Simulation summary

BeH2 [P3221] | HSE06 | total magnetic moment per atom 0.00 Bohr magnetons per atom
AlTeI7 [#2] | r2SCAN+D4 | lattice energy 138.7 kJ/mol
TlPF6 [#148] | r²SCAN | E_form -2.71 eV/atom
A15 V3Ge | r²SCAN | E_form -0.38 eV/atom [lab value: formation enthalpy -141.2 kJ/mol, or -0.3659 eV/atom (cubic, 298 K)]
Ta4C2PCl [#166] | r2SCAN+rVV10 | mass density 11.85 g/cc | signed distance to the hull of all other phases (positive above) 76 meV per atom | energy of cohesion 7.59 eV/atom | N(E_F) 0.32 per eV per atom
In2NbS2 [#160] | r²SCAN | mass density 5.78 g/cc | signed distance to the hull of all other phases (positive above) -5 meV per atom | energy of cohesion 4.27 eV/atom | N(E_F) 0.25 per eV per atom
LaCuSe2 [#14] | r2SCAN+D4 | volume 23.1 Å3/atom [lab value: volume 23.06 Å³/atom (diffraction)]
Nb2Mn4FeB2 [#59] | r²SCAN | largest atom-resolved magnetic moment 3.84 μB | magnetization 0.00 T | absolute DOS spin polarization at E_F 0.0 % | E(lowest non-FM order) − E(FM) -187.5 meV per magnetic atom
CaPb2I6 [R-3] | vdW-DF-cx | calculated minimum vertical gap between the valence and conduction bands 2.88 eV
Ba2PbMnO6 [#225] | GGA-PBE | largest atom-resolved magnetic moment 2.44 μB | magnetization 0.25 T | absolute DOS spin polarization at E_F 100 % | E(lowest non-FM order) − E(FM) 12 meV per magnetic atom
GeS [#160] | GGA-PBE | total magnetic moment per atom 0.00 Bohr magnetons per atom
ordered Cs0.5Na0.5MnAs [#99] | r²SCAN | largest atom-resolved magnetic moment 4.00 μB | magnetization 0.00 T | E(lowest non-FM order) − E(FM) -395 meV per magnetic atom
SrMg(CO3)2 [#148] | an optimally tuned hybrid (PBE-based) | tuned short-range Fock exchange fraction α 36.5 % | spread of the WF selected for tuning 1.64 Å²
TlAu3I4 [#2] | r2SCAN+rVV10 | E_form -0.17 eV/atom
DyLuS2 [#123] | r²SCAN | mass density 8.27 g/cc | signed distance to the hull of all other phases (positive above) 11 meV per atom | N(E_F) 0.40 per eV per atom
monoclinic InNbO4 | HSE06 | calculated minimum vertical gap between the valence and conduction bands 4.94 eV